Calculated properties

compound & space group & system & theory & remark & result & lab value \\
\hline
Li3MgAg6 & P4mm & - & r2SCAN meta-GGA & - & volume 16.4 Å³ per atom & - \\
MgHg2Cd2Se5 & I-4m2 & (001) surface & r2SCAN+rVV10 & may be polar & surface energy 1.31 J/m² & - \\
Co16CrGe7O32 & P-43m & - & HSE06 hybrid DFT & - & formation energy -1.63 eV per atom & - \\
titanium tin oxide Ti3Sn2O10 & P-421m, no. 113 & (110) slab & r2SCAN+rVV10 & - & semilocal ionisation energy 7.58 eV; semilocal electron affinity 5.19 eV & - \\
magnesium silicide (Mg2Si) & Fm-3m, no. 225 & - & r2SCANh & - & volume 21.2 Å³ per atom & volume 21.22 Å³/atom (diffraction) \\
calcium phosphide Ca5P8 & C2/m, no. 12 & - & HSE06 hybrid DFT & - & net magnetic moment 0.00 μB per atom & - \\
europium(II) hydride (EuH2) & Pnma, no. 62 & (001) slab & r2SCAN meta-GGA & - & surface energy 0.77 J/m² & - \\
TiNbPSe & R3m, no. 160 & non-spin-polarized & r2SCAN meta-GGA & - & density 6.00 g/cm³; cohesive energy 5.24 eV/atom; states at Fermi level 0.612 per eV per atom & - \\
Sr2Si5N8 & Pmn21, no. 31 & - & HSE06 hybrid DFT & - & volume 12.1 Å³ per atom & - \\
CaTi3O & Cmcm & - & r2SCAN meta-GGA & - & density 3.57 g/cm³; energy above competing phases 319 meV/atom; cohesive energy 4.76 eV/atom; states at Fermi level 0.59 per eV per atom & - \\
Ag4(SO4)Te & P213, no. 198 & - & the study of doping limits (r2SCAN, against HSE06's band edges) & - & n-type doping limit below the conduction-band bottom -0.186 eV; p-type doping limit above the valence-band top 0.53 eV & - \\
manganese indium nitride Mn7InN2 & P4/mmm, no. 123 & - & r2SCAN+rVV10 & - & shear modulus 74 GPa; Young's modulus 182 GPa & - \\
RbYZnTe3 & Cmcm & (041) surface & r2SCAN meta-GGA & - & surface energy 0.30 J/m² & - \\
L12 ZrIr3(110) surface & - & - & r2SCAN meta-GGA & - & work function 4.39 eV & - \\
RbGa7 & R-3m & - & r2SCAN meta-GGA & - & theoretical band gap 0.00 eV & - \\
TiTa2B2 & P4/mbm & - & r2SCAN meta-GGA & - & formation energy -0.73 eV per atom & - \\
Cs7CaHg4Ge4Te16 & P1 & - & HSEsol & - & density 5.81 g/cm³; energy above competing phases 61 meV/atom & - \\
LaAl11 intermetallic & I41/amd, no. 141 & (411) slab & r2SCAN meta-GGA & - & surface energy 0.96 J/m² & - \\
Zr4BN3(100) surface & Pm-3m, no. 221 & - & r2SCAN meta-GGA & - & adsorption energy of whole H2 in r2SCAN -0.19 eV & - \\
BaSm5Al3Si9ON20 & P1, no. 1 & - & r2SCAN meta-GGA & - & shear modulus 100 GPa; Young's modulus 250 GPa & - \\
Tm4Ru3Zn intermetallic & Im-3m, no. 229 & - & r2SCAN meta-GGA & 4f moments left out & net magnetic moment 0.00 μB per atom & - \\
magnesium gallium germanide Mg31GaGe16 & I-43m, no. 217 & - & B3LYP & - & theoretical band gap 0.00 eV & - \\
Bi16AlO18(SO3)7F & P1, no. 1 & non-spin-polarized & HSE06 hybrid DFT & - & volume 14.7 Å³ per atom & - \\
Sr2PdZn intermetallic & R3m, no. 160 & (0001) slab & RPA, on RPBE's structures & - & adsorption energy of H in the RPA -0.46 eV & - \\
A15 W3Si(310) surface & - & - & r2SCAN meta-GGA & - & work function 4.53 eV & - \\
yttrium uranium nitride Y5UN6 & C2/m, no. 12 & - & DFT (PBEsol) & - & volume 14.1 Å³ per atom & - \\
Hg2CdTe2S & Cc & - & r2SCAN+rVV10 & - & bulk modulus 48 GPa & - \\
LaNdAl6 & P-6m2 & - & r2SCAN meta-GGA & - & elongation of the equilibrium shape 1.2; flatness of the equilibrium shape 1; share of the equilibrium shape on its main form of face 46 %; mean surface energy of the equilibrium shape 1.17 J/m²; formation energy of a 5 nm particle -0.280 eV per atom; sphericity of the equilibrium shape 0.95 & - \\
YMg2Pt & Cmcm & - & r2SCAN+rVV10 & - & elongation of the equilibrium shape 1.06; flatness of the equilibrium shape 1.019; share of the equilibrium shape on its main form of face 18 %; mean surface energy of the equilibrium shape 1.24 J/m²; formation energy of a 5 nm particle -0.529 eV per atom; sphericity of the equilibrium shape 0.96 & - \\
ordered LaSe1.75S0.25 & P1, no. 1 & - & r2SCAN+D4 & - & volume 25.6 Å³ per atom & - \\
RbPrB12 & Fm-3m & ion: H, by: interstitial, directions: 1 & a learned potential (on structures that it relaxed and DFT didn't) & - & migration barrier for interstitial H along the easiest path, by a learned potential 0.62 eV & - \\
Ba3CoSb2O9 & P63/mmc, no. 194 & - & r2SCAN+U & - & bulk modulus 114 GPa & - \\